Calculated properties

| Crystal | Space group | System | Method | Remark | Calculated energy gap [eV] | experimental value |
|---|---|---|---|---|---|---|
| tetragonal Rb₂HgGeSe₄ | I-42m, tetragonal | biaxially strained by -1.5% in the (100) plane, cell otherwise fixed | M06-SX | - | 2.7 | - |
| triclinic ordered La₂Se₂.₅S₀.₅ | P-1, triclinic | - | HSE06 hybrid DFT | - | 2.3 | - |
| trigonal PbCd₂SSe₂ | P3m1, trigonal | - | DFT-LDA | doubtful: the gap is so narrow that the bands may be crossed or inverted | 0.1 | - |
| orthorhombic Li₂GeSe₃ | Imm2, orthorhombic | - | M11 | - | 6.3 | - |
| rhombohedral ordered In₀.₅Al₀.₅N | R-3m, rhombohedral | P = 2.5 GPa | HSE06 hybrid DFT | - | 3.2 | In0.5Al0.5N (alloy, wurtzite, P63mc): optical gap 2.56 eV (film, sputtered on sapphire, degenerate n-type 10^20-10^21 cm-3, Burstein-Moss shifted) |
| tetragonal ZnAg₂SnTe₄ | I-42m, tetragonal | - | HSE06 hybrid DFT | - | 0.5 | - |
| Sc2Zr2Si3GeAs4 | Fmm2 | - | HSE12s | - | 0.0 | - |
| NaHgSbTe4 | I-4 | - | mBJ | - | 1.2 | - |
| L12 ZrAl3 | Pm-3m | at 12 GPa | DFT-LDA | - | 0.0 | ZrAl3 (tetragonal, I4/mmm) at ambient pressure: band gap 0 eV (a metal, no gap) |
| tetragonal In₃Ga₂Al₂P₇ | I-4m2, tetragonal | lattice fixed to that of In₃Ga₂Al₂As₇ | r2SCAN meta-GGA | - | 1.1 | - |
| zircon-type HfSiO₄ | - | - | r2SCAN0 | - | 8.4 | HfSiO4 (amorphous): band gap 6.0 eV |
| orthorhombic Sn₃N₄ | Pnma, orthorhombic | - | HSE06 hybrid DFT | - | 1.4 | Sn3N4 (γ, spinel, Fd-3m): band gap 1.55 eV |
| rhombohedral CsRb₂BiF₆ | R3, rhombohedral | - | GAM | - | 4.8 | - |
| In4AuSb5 | Imm2 | on the lattice of In4GaSb5 | r2SCAN+SOC | - | 0.0 | - |
| Li2SrSnTe3Se | Cm | - | HSE06 hybrid DFT | - | 1.5 | - |
| tetragonal BaCu₂O₂ | I4₁/amd, tetragonal | +1.5% shear deformation between [100] and [001] | HSE06 hybrid DFT | - | 2.6 | - |
| orthorhombic NbCu₅ | Cmmm, orthorhombic | - | HSE12s | - | 0.0 | - |
| Mg3HfZr2Ir3In3 | Imm2 | - | r2SCAN meta-GGA | - | 0.9 | - |
| IrAu3 | I4/mmm | - | DFT (PBEsol) | - | 0.0 | - |
| rhombohedral CaZrN₂ | R-3m, rhombohedral | biaxially strained by +1% in the (0001) plane, cell otherwise fixed | HSEsol | - | 1.4 | - |
| triclinic Sn₂Ta₃SbO₁₂ | P1, triclinic | - | HSEsol | - | 2.6 | - |
| SiSSe | C2/m | - | HSE06+D3(BJ) | - | 3.2 | - |
| rhombohedral ordered In₀.₂Al₀.₈N | R-3m, rhombohedral | - | SCAN+rVV10 | - | 3.6 | In0.2Al0.8N (alloy, P63mc): band gap 4.24 eV (film, along c, 300 K, spectroscopic ellipsometry) |
| tetragonal K₂TlVSe₄ | I-42m, tetragonal | +1% uniaxial strain parallel to [001] | LAK | - | 1.6 | - |
| hexagonal CaTe | P6₃/mmc, hexagonal | uniaxial ε_[1-100] = +1.5%, ε⊥ = 0 | DD-r2SCANH | - | 2.9 | unstrained CaTe (Fm-3m): optical gap 4.1 eV |
| L10 AgPd | - | 1/1 SL | HSE12s | - | 0.0 | - |
| tetragonal NiZnAl | P4₂/mmc, tetragonal | lattice fixed to that of NiZnGa | AM05 | - | 0.0 | - |
| tetragonal Ag₂AsPN₄ | I-4, tetragonal | - | RS-DDH | - | 2.7 | - |
| trigonal Hf₂Sn₃S₁₀ | P-3m1, trigonal | - | rVV10 | - | 0.9 | - |
| rhombohedral KMg₄As₃ | R-3m, rhombohedral | - | DD-r2SCANH | - | 2.0 | - |
| In3Ti3AlAs7 | R3m | - | HSE06 hybrid DFT | - | 0.0 | - |
| tetragonal Cu₂InO₄ | I4₁/a, tetragonal | - | HSE06 hybrid DFT | - | 0.0 | - |